Relaxed structures from a DFT study of Ba on Nb's site in LiNbO3 (R3c)

They can include metastable forms and reference structures, such as a clean host or a free molecule. Learned potentials proposed many of the starting structures, and made any amorphous part.

A periodic cell (BaLi16Nb15O48, net moment 1 μB), relaxed in DD-RSH-CAM with forces of up to 0.12 eV/Å left:
80
Lattice="-5.1376 -8.8986 0 -10.2753 0 0 -5.1376 -2.9662 -9.2559" pbc="T T T"
Li -12.813 -7.444 -9.234
Li -10.287 -2.969 -9.246
Li -5.202 -3.047 -9.128
Nb -18.017 -10.474 -8.588
Nb -15.359 -6.016 -8.63
Nb -12.857 -10.354 -8.542
Nb -10.261 -5.945 -8.527
O -14.674 -4.534 -7.889
O -6.838 -2.861 -7.856
O -6.765 -6.227 -7.779
O -9.288 -10.466 -7.727
O -17.258 -8.901 -7.68
O -14.385 -7.282 -7.695
O -11.906 -6.154 -7.687
O -11.804 -2.793 -7.69
O -14.483 -10.608 -7.637
O -12.224 -8.851 -7.64
O -9.253 -7.211 -7.633
O -9.65 -4.421 -7.645
Li -7.714 -4.537 -7.326
Li -15.286 -8.923 -6.966
Li -12.82 -4.445 -7.038
Li -10.329 -8.943 -6.92
Nb -7.574 -7.62 -6.43
Nb -12.827 -7.346 -6.211
Nb -10.226 -2.948 -6.218
Ba -5.239 -3.168 -5.913
O -6.858 -5.015 -5.462
O -8.678 -8.61 -5.369
O -16.322 -7.686 -5.375
O -13.548 -5.828 -5.396
O -8.042 -5.805 -5.407
O -13.168 -3.131 -5.403
O -15.982 -10.332 -5.336
O -11.075 -9.886 -5.28
O -13.841 -8.651 -5.318
O -11.248 -7.399 -5.302
O -11.241 -4.258 -5.308
O -8.645 -3.148 -5.286
Li -17.883 -10.274 -4.589
Li -12.878 -10.234 -4.63
Li -15.403 -6.133 -4.586
Li -10.398 -5.922 -4.468
Nb -15.39 -8.9 -3.922
Nb -10.341 -8.897 -3.937
Nb -12.808 -4.463 -3.855
Nb -7.797 -4.393 -3.755
O -4.276 -4.585 -3.196
O -6.76 -9.146 -3.075
O -14.844 -7.328 -3.058
O -9.643 -7.248 -3.088
O -9.448 -4.629 -3.059
O -6.99 -2.872 -3.092
O -4.126 -1.305 -3.127
O -11.868 -5.803 -3.024
O -9.227 -1.266 -3.048
O -11.892 -9.043 -2.899
O -6.787 -5.689 -2.915
O -12.229 -2.989 -2.924
Li -7.762 -7.414 -2.378
Li -12.863 -7.392 -2.33
Li -10.328 -2.974 -2.276
Li -5.092 -2.937 -2.247
Nb -10.265 -6.023 -1.607
Nb -5.145 -5.935 -1.584
Nb -7.686 -1.464 -1.599
Nb -2.583 -1.443 -1.612
O -8.692 -2.843 -0.854
O -8.379 -8.822 -0.801
O -13.755 -6.126 -0.794
O -10.883 -4.438 -0.804
O -11.254 -1.709 -0.762
O -13.496 -8.87 -0.7
O -11.273 -7.27 -0.731
O -6.123 -7.194 -0.708
O -8.64 -6.153 -0.722
O -5.718 -4.389 -0.716
O -3.615 -2.737 -0.727
O -6.099 -1.708 -0.696
Li -12.78 -4.384 -0.183

A periodic cell (BaLi16Nb15O48, charge -3), relaxed in DD-RSH-CAM with forces of up to 0.11 eV/Å left:
80
Lattice="-5.1376 -8.8986 0 -10.2753 0 0 -5.1376 -2.9662 -9.2559" pbc="T T T"
Li -5.141 -2.968 -9.092
Nb -17.929 -10.35 -8.563
Nb -12.897 -10.352 -8.562
Nb -15.406 -5.995 -8.561
Nb -10.273 -5.932 -8.545
O -9.295 -10.434 -7.861
O -14.659 -4.535 -7.857
O -6.867 -2.836 -7.864
O -14.5 -10.573 -7.67
O -17.314 -8.855 -7.669
O -12.234 -8.821 -7.673
O -14.422 -7.278 -7.666
O -9.283 -7.248 -7.685
O -6.794 -6.195 -7.674
O -11.908 -6.141 -7.686
O -9.631 -4.418 -7.685
O -11.792 -2.791 -7.671
Li -15.411 -8.905 -6.957
Li -10.305 -8.926 -6.972
Li -7.666 -4.466 -6.973
Li -12.846 -4.413 -6.969
Nb -12.814 -7.37 -6.208
Nb -7.761 -7.413 -6.21
Nb -10.252 -3.016 -6.208
Ba -5.135 -2.965 -5.953
O -8.727 -8.782 -5.396
O -13.515 -5.853 -5.395
O -8.586 -3.17 -5.39
O -15.964 -10.359 -5.32
O -11.215 -9.812 -5.263
O -13.874 -8.65 -5.319
O -16.405 -7.692 -5.311
O -11.25 -7.387 -5.299
O -8.529 -6.05 -5.307
O -6.447 -4.802 -5.265
O -11.048 -4.366 -5.306
O -13.165 -3.182 -5.262
Li -17.895 -10.323 -4.638
Li -12.935 -10.333 -4.633
Li -15.41 -6.033 -4.631
Li -10.273 -5.934 -4.514
Nb -15.412 -8.898 -3.935
Nb -10.35 -8.919 -3.916
Nb -7.65 -4.504 -3.917
Nb -12.822 -4.373 -3.914
O -6.767 -9.163 -3.056
O -14.818 -7.361 -3.055
O -9.371 -4.693 -3.05
O -4.226 -4.618 -3.118
O -7.02 -2.933 -3.112
O -4.167 -1.357 -3.118
O -9.24 -1.284 -3.052
O -9.645 -7.343 -3.048
O -11.806 -5.776 -3.046
O -11.897 -9.055 -2.865
O -6.764 -5.778 -2.865
O -12.16 -2.976 -2.861
Li -7.786 -7.418 -2.301
Li -12.807 -7.348 -2.301
Li -10.228 -3.038 -2.299
Li -5.134 -2.97 -2.278
Nb -10.277 -5.935 -1.698
Nb -5.142 -5.946 -1.6
Nb -7.715 -1.475 -1.598
Nb -2.557 -1.48 -1.598
O -8.379 -8.836 -0.818
O -11.285 -7.23 -0.756
O -8.652 -6.166 -0.754
O -13.735 -6.128 -0.814
O -10.887 -4.417 -0.755
O -8.716 -2.844 -0.819
O -13.471 -8.913 -0.696
O -6.1 -7.213 -0.701
O -5.725 -4.403 -0.721
O -3.604 -2.761 -0.722
O -11.259 -1.68 -0.694
O -6.09 -1.741 -0.713
Li -10.303 -8.873 -0.019
Li -7.709 -4.488 -0.025
Li -12.806 -4.437 -0.023

A periodic cell (BaLi16Nb15O48, charge -2, net moment 1 μB), relaxed in DD-RSH-CAM:
80
Lattice="-5.1376 -8.8986 0 -10.2753 0 0 -5.1376 -2.9662 -9.2559" pbc="T T T"
Li -17.968 -7.406 -9.247
Li -5.134 -2.933 -9.075
Nb -17.919 -10.357 -8.573
Nb -12.912 -10.371 -8.579
Nb -15.414 -5.952 -8.525
Nb -10.278 -5.929 -8.54
O -9.292 -10.447 -7.874
O -14.676 -4.51 -7.784
O -6.853 -2.82 -7.849
O -14.505 -10.578 -7.672
O -17.322 -8.859 -7.665
O -12.259 -8.806 -7.733
O -9.274 -7.252 -7.686
O -11.89 -6.153 -7.659
O -9.626 -4.419 -7.687
O -11.79 -2.794 -7.673
O -14.425 -7.267 -7.64
O -6.786 -6.188 -7.647
Li -10.296 -8.898 -7.099
Li -15.441 -8.925 -6.951
Li -7.658 -4.452 -6.967
Li -12.846 -4.414 -6.946
Nb -12.875 -7.421 -6.25
Nb -7.771 -7.43 -6.209
Nb -10.255 -3.022 -6.21
Ba -5.159 -2.872 -5.912
O -11.293 -9.688 -5.411
O -8.741 -8.806 -5.381
O -13.465 -5.911 -5.381
O -8.588 -3.17 -5.392
O -15.98 -10.377 -5.312
O -13.907 -8.679 -5.343
O -16.417 -7.701 -5.306
O -11.253 -7.562 -5.287
O -8.522 -6.061 -5.292
O -6.428 -4.767 -5.275
O -11.053 -4.38 -5.312
O -13.196 -3.226 -5.271
Li -17.877 -10.363 -4.647
Li -13.011 -10.341 -4.619
Li -15.411 -6.026 -4.634
Li -10.278 -5.93 -4.522
Nb -15.434 -8.9 -3.925
Nb -7.642 -4.509 -3.93
Nb -12.807 -4.388 -3.912
Nb -10.262 -8.845 -3.841
O -14.816 -7.371 -3.062
O -11.768 -5.802 -3.065
O -4.206 -4.638 -3.118
O -7.018 -2.921 -3.137
O -4.177 -1.382 -3.145
O -9.233 -1.282 -3.055
O -6.777 -9.171 -3.044
O -9.581 -7.366 -3.025
O -9.366 -4.697 -3.033
O -11.85 -9.075 -2.907
O -6.751 -5.768 -2.878
O -12.151 -2.979 -2.87
Li -12.792 -7.361 -2.315
Li -7.721 -7.397 -2.257
Li -10.21 -3.01 -2.322
Li -5.138 -2.992 -2.26
Nb -10.291 -5.867 -1.657
Nb -5.125 -5.946 -1.601
Nb -7.711 -1.491 -1.605
Nb -2.537 -1.5 -1.582
O -8.374 -8.847 -0.821
O -11.272 -7.223 -0.764
O -8.659 -6.158 -0.763
O -13.726 -6.131 -0.815
O -8.714 -2.83 -0.792
O -13.442 -8.911 -0.721
O -6.107 -7.214 -0.721
O -10.908 -4.397 -0.721
O -5.713 -4.404 -0.725
O -3.588 -2.766 -0.719
O -6.082 -1.753 -0.719
O -11.244 -1.68 -0.668
Li -10.306 -8.879 -0.018
Li -7.689 -4.508 -0.048

A periodic cell (BaLi16Nb15O48, charge -1), relaxed in HSE06 with forces of up to 0.14 eV/Å left:
80
Lattice="-5.1376 -8.8986 0 -10.2753 0 0 -5.1376 -2.9662 -9.2559" pbc="T T T"
Li -5.166 -2.939 -9.091
Nb -17.882 -10.374 -8.618
Nb -12.922 -10.385 -8.567
Nb -10.285 -5.885 -8.578
Nb -15.369 -5.911 -8.497
O -9.283 -10.48 -7.95
Li -10.25 -8.836 -7.93
O -6.883 -2.88 -7.864
O -9.237 -7.239 -7.757
O -14.531 -10.569 -7.67
O -17.293 -8.867 -7.689
O -14.382 -7.244 -7.651
O -11.891 -6.193 -7.676
O -14.713 -4.452 -7.727
O -9.609 -4.41 -7.697
O -11.809 -2.833 -7.69
O -12.148 -8.95 -7.567
O -6.804 -6.154 -7.622
Li -15.38 -8.896 -6.954
Li -7.658 -4.42 -6.952
Li -12.949 -4.328 -6.885
Nb -7.702 -7.359 -6.334
Nb -12.765 -7.403 -6.197
Nb -10.294 -3.026 -6.246
Ba -5.328 -2.525 -5.921
O -8.733 -8.86 -5.452
O -13.9 -8.675 -5.377
O -8.616 -3.229 -5.403
O -15.976 -10.38 -5.318
O -16.408 -7.68 -5.34
O -11.161 -7.515 -5.274
O -8.497 -6.072 -5.314
O -13.458 -5.916 -5.337
O -6.364 -4.637 -5.287
O -11.157 -4.353 -5.346
O -13.38 -3.223 -5.295
Li -15.386 -5.95 -4.691
Li -8.211 -1.535 -4.709
Li -12.679 -1.582 -4.578
Li -10.313 -5.843 -4.539
O -11.649 -9.783 -4.302
Nb -9.967 -8.724 -4.004
Nb -15.43 -8.851 -3.943
Nb -7.624 -4.539 -3.949
Nb -12.875 -4.376 -3.943
O -14.76 -7.357 -3.073
O -4.258 -4.619 -3.085
O -9.233 -1.296 -3.07
O -4.105 -1.31 -3.123
O -11.84 -9.1 -3.044
O -6.759 -9.117 -3.044
O -9.504 -7.333 -2.968
O -11.793 -5.759 -3.049
O -9.39 -4.685 -3.035
O -7.06 -3.025 -2.995
O -6.749 -5.855 -2.94
O -12.162 -2.926 -2.95
Li -10.281 -2.996 -2.357
Li -12.81 -7.269 -2.322
Li -5.128 -2.94 -2.272
Li -7.69 -7.372 -2.167
Nb -5.138 -5.938 -1.649
Nb -10.293 -5.809 -1.645
Nb -7.753 -1.564 -1.624
Nb -2.531 -1.482 -1.595
O -13.399 -8.905 -0.809
O -8.383 -8.836 -0.813
O -11.275 -7.249 -0.822
O -13.745 -6.112 -0.816
O -3.59 -2.777 -0.756
O -6.105 -7.216 -0.704
O -8.655 -6.11 -0.706
O -5.751 -4.453 -0.679
O -10.95 -4.372 -0.701
O -8.734 -2.847 -0.728
O -11.212 -1.667 -0.691
O -6.071 -1.745 -0.749
Li -10.285 -8.871 -0.111
Li -2.596 -4.432 -0.086
Li -7.718 -4.469 -0.007

A periodic cell (BaLi16Nb15O48, charge -1), relaxed in DD-RSH-CAM with forces of up to 0.22 eV/Å left:
80
Lattice="-5.1376 -8.8986 0 -10.2753 0 0 -5.1376 -2.9662 -9.2559" pbc="T T T"
Li -5.184 -2.929 -9.071
Nb -17.881 -10.366 -8.619
Nb -12.926 -10.377 -8.57
Nb -10.284 -5.885 -8.587
Nb -15.363 -5.916 -8.507
O -9.287 -10.472 -7.976
Li -10.229 -8.816 -7.856
O -6.891 -2.868 -7.872
O -9.219 -7.219 -7.768
O -14.526 -10.575 -7.677
O -17.316 -8.864 -7.695
O -14.374 -7.23 -7.655
O -11.866 -6.234 -7.681
O -14.715 -4.461 -7.744
O -9.646 -4.405 -7.701
O -11.822 -2.802 -7.672
O -12.159 -8.953 -7.579
O -6.779 -6.162 -7.606
Li -15.377 -8.909 -6.957
Li -7.657 -4.397 -6.95
Li -12.967 -4.302 -6.861
Nb -7.695 -7.349 -6.34
Nb -12.772 -7.4 -6.203
Nb -10.284 -3.019 -6.243
Ba -5.317 -2.532 -5.945
O -8.757 -8.826 -5.456
O -13.895 -8.67 -5.38
O -8.623 -3.216 -5.402
O -15.971 -10.381 -5.323
O -16.421 -7.698 -5.344
O -11.184 -7.537 -5.274
O -8.482 -6.067 -5.322
O -13.435 -5.913 -5.347
O -6.366 -4.625 -5.254
O -11.15 -4.333 -5.34
O -13.382 -3.227 -5.262
Li -15.395 -5.935 -4.682
Li -8.183 -1.523 -4.697
Li -10.317 -5.826 -4.559
Li -12.661 -1.606 -4.577
O -11.633 -9.808 -4.287
Nb -15.426 -8.855 -3.957
Nb -9.972 -8.724 -4.009
Nb -7.626 -4.541 -3.932
Nb -12.872 -4.381 -3.927
O -14.796 -7.357 -3.084
O -4.241 -4.641 -3.082
O -9.213 -1.277 -3.084
O -4.08 -1.285 -3.134
O -6.731 -9.154 -3.043
O -11.823 -9.143 -3.047
O -9.521 -7.342 -2.971
O -11.783 -5.76 -3.048
O -9.391 -4.702 -3.033
O -7.081 -3.034 -2.982
O -6.755 -5.839 -2.926
O -12.168 -2.945 -2.93
Li -10.292 -3.011 -2.368
Li -12.809 -7.247 -2.322
Li -5.132 -2.951 -2.255
Li -7.689 -7.367 -2.166
Nb -5.138 -5.948 -1.64
Nb -10.293 -5.816 -1.65
Nb -7.761 -1.562 -1.625
Nb -2.533 -1.474 -1.597
O -13.372 -8.912 -0.809
O -8.367 -8.827 -0.826
O -11.281 -7.237 -0.812
O -13.745 -6.128 -0.838
O -3.607 -2.752 -0.766
O -6.121 -7.207 -0.712
O -8.664 -6.119 -0.708
O -5.724 -4.457 -0.687
O -10.938 -4.391 -0.7
O -8.755 -2.835 -0.741
O -6.091 -1.772 -0.745
O -11.239 -1.689 -0.679
Li -10.284 -8.87 -0.11
Li -2.604 -4.431 -0.103
Li -7.717 -4.473 -0.025
